DFT results

Within DFT-PBE, tetragonal barium ditelluride (BaTe$_2$) (I4/mcm, no. 140) ((001) in-plane biaxial strain of +2%) is found to have a m$_e$* of 0.34 m0. Within DFT-r2SCAN, rocksalt niobium(IV) carbide (Fm$\bar{3}$m, no. 225) is found to have a density of states within about 0.2 eV of the Fermi energy of 0.345 states/eV per atom and a mean carrier speed at the Fermi energy of 8.596 10⁵ m/s. C15 CaPd$_2$ (at 1.5 GPa) was studied in DFT-PBE, where its a-axis lattice constant equals 7.706 Å, its theoretical density equals 7.342 g/cc and its avg. NN distance r$_{NN}$ equals 2.881 Å. In the lab, CaPd2 (C15 Cu2Mg type, Fd-3m) at ambient pressure shows a = 7.665 Å. 2H-tungsten(IV) selenide (P6$_3$/mmc, no. 194) (+2% [1$\bar{1}$00] uniaxial strain) was studied in PBE+D3(BJ), where its V/N equals 20.1 Å³/atom. Measurements on unstrained WSe2 (P63/mmc) find a volume of 20.15 Å³/atom (diffraction). Within DFT-r2SCAN, calcite-type ferrous carbonate (remark: not the ground state) is found to have a largest on-site spin moment of 3.658 Bohr magnetons. In the lab, it shows an ordered moment of 5 μB (calcite type, for Fe, neutron diffraction). Within CHGNet 0.3.0 (machine-learned potential), monoclinic LaBiLu$_2$O$_6$ (Pm, no. 6) (remark: without LO-TO splitting) is found to have a highest Γ-point phonon frequency of 520 1/cm. hexagonal indium(II) sulfide (InS) (P6$_3$/mmc, no. 194) (using the InSe cell parameters) was studied in PET-OMat-S+D3(BJ) (machine-learned potential), where its modulus of rigidity (Hill average) equals 10.73 GPa, its Young's modulus (Voigt–Reuss–Hill average) equals 25.01 GPa, its C$_{11}$ equals 52.97 GPa, its C$_{12}$ equals 12.32 GPa, its C$_{13}$ equals 3.78 GPa and its C$_{33}$ equals 8.47 GPa. Within SevenNet-l3i5 (machine-learned potential), fluorite-type stannic oxide is found to have a relative energy vs. the P3221 polymorph of -74.56 meV atom⁻¹. Within DFT-PBEsol, tetragonal Li$_4$AsH (I4$_1$/a, no. 88) is found to have a minimum optical phonon frequency ω$_{min}$ at the Γ point (imaginary modes negative) of 70.05 1/cm, an orientationally averaged electronic relative permittivity ε$_r$,∞ of 7.427 and a long-wavelength index of refraction (isotropic average) of 2.725. Within DFT-PBEsol, rhombohedral scandium orthoaluminate (ScAlO$_3$) (R3c, no. 161) (at 2.5 GPa) (remark: without LO-TO splitting) is found to have a highest Γ-point phonon frequency of 712 1/cm. Within MS2, orthorhombic ordered In$_{0.875}$Al$_{0.125}$As (Pmm2, no. 25) is found to have a calculated band gap E$_g$ of 0.22 eV. Within DFT-PBE, cubic manganese silicide (MnSi) (Pm$\bar{3}$m, no. 221) is found to have a V/N of 10.9 Å³/atom. Experimentally, MnSi (P213) has a volume of 11.82 Å³/atom (diffraction).